r2SCAN run on fluorite-type PtGa2 (Fm-3m), on the lattice of PtAl2 finished: bulk modulus = 145 GPa
SCAN run on zinc-blende SnSb (remark: doubtful) finished: energy relative to the P6/mmm structure = 147.5 meV/atom
PBE run on cadmium silver germanide CdAg₂Ge (Fm3̄m, cubic) (remark: without LO-TO splitting) finished: top optical phonon = 112 cm⁻¹
PET-OMat-S (machine-learned potential) run on hafnium zirconium tin oxide HfZrSn₂O₈ (Pm, monoclinic) finished: lowest optical phonon at the zone centre (negative if imaginary) = 46.68 cm⁻¹
PBEsol run on TaP (P-6m2) finished: volume = 15.5 Å³ per atom
r2SCAN run on cesium vanadium fluoride Cs₂VF₅ (Cmcm, orthorhombic) finished: largest spin moment on one atom = 1.840 μB
SevenNet-l3i5 (machine-learned potential) run on cubic BaBiO₃ (Fm3̄m, cubic) finished: volume = 17.4 Å³ per atom [observed: volume 16.90 Å³/atom (diffraction)]
PBE run on C2GeSi (C2/m), at 3 GPa finished: longest distance from Ge to its first shell of neighbours = 2.076 Å, change in volume = -2.126 %
PBEsol run on Nb3Mo3Al2 (Pmm2) finished: energy of formation = -0.22 eV per atom
PBEsol run on ordered In₀.₅Ga₀.₅As (P3m1, trigonal) (remark: doubtful) finished: elastic constant C44 = 26.09 GPa, Poisson's ratio (Hill average) = 0.289, Vickers hardness (empirical estimate) = 4.482 GPa, longitudinal speed of sound in a polycrystal = 4.275 km/s, transverse speed of sound in a polycrystal = 2.330 km/s, elastic Debye temperature = 263.3 K
rev-vdW-DF2 run on WSbBr (P-6m2) finished: volume = 22.2 Å³ per atom
SevenNet-l3i5 (machine-learned potential) run on barium strontium titanium oxide Ba₂SrTi₃O₉ (Cmmm, orthorhombic), +3% isotropic strain within the (001) plane finished: volume = 13.4 Å³ per atom
PBEsol run on intermetallic Ru₂Co (P6₃/mmc, hexagonal) finished: volume = 12.4 Å³ per atom
PET-MAD-S 1.6+D3(BJ) (machine-learned potential) run on In2GaAl3N6 (P31c) finished: shear modulus (Hill average) = 94.91 GPa, Young's modulus (Hill average) = 243.6 GPa, highest zone-centre vibration of the computed cell = 823.8 cm⁻¹, energy relative to the P31m order with 67% unlike pairs = 10.17 meV/atom, Poisson's ratio (Hill average) = 0.283, Vickers hardness (empirical estimate) = 14.33 GPa
GLLB-SC run on SnSi₅C₆ (P3m1, trigonal), uniaxially strained by +2% along [0001] finished: calculated smallest direct gap = 2.781 eV
PET-OMat-S (machine-learned potential) run on Ca3AsSb (Pm-3m), +1.2% uniaxial strain along [110] finished: volume = 33.4 Å³ per atom
BLYP run on lithium niobium oxide Li₄NbO₄ (I4/m, tetragonal) finished: calculated band gap = 0.00 eV
rev-vdW-DF2 run on Cu₂SeBr₂ (Pmmm, orthorhombic) finished: density of states within about 0.2 eV of the Fermi level = 0.852 states/eV per atom
LDA run on Zr2TiSe6 (P-3m1) (remark: doubtful: it includes the strain energy of another functional's geometry) finished: energy of formation = -1.25 eV per atom
PBEsol run on CuAu-ordered CuInSe₂, at 0.5 GPa finished: volume = 24.0 Å³ per atom [observed: CuInSe2 (I-42d) at ambient pressure: volume 24.24 Å³/atom (diffraction)]
PBE+D3(BJ) run on beryllium lead nitride BePbN₂ (P6̄m2, hexagonal) finished: density = 7.022 g/cm³, mean distance to the nearest neighbour = 1.995 Å, lattice constant a = 3.455 Å, lattice constant c = 5.586 Å, mean distance from the Pb site to its 3 nearest neighbours = 1.995 Å
HSE06 run on In₄GeO₈ (C2/m, monoclinic) finished: calculated band gap = 2.69 eV
PBEsol run on InCuOTe (Pmm2, orthorhombic) finished: energy of formation = -0.43 eV per atom
PBEsol run on YP (P63/mmc) finished: volume = 27.0 Å³ per atom [observed: YP (Fm-3m): volume 22.57 Å³/atom (diffraction)]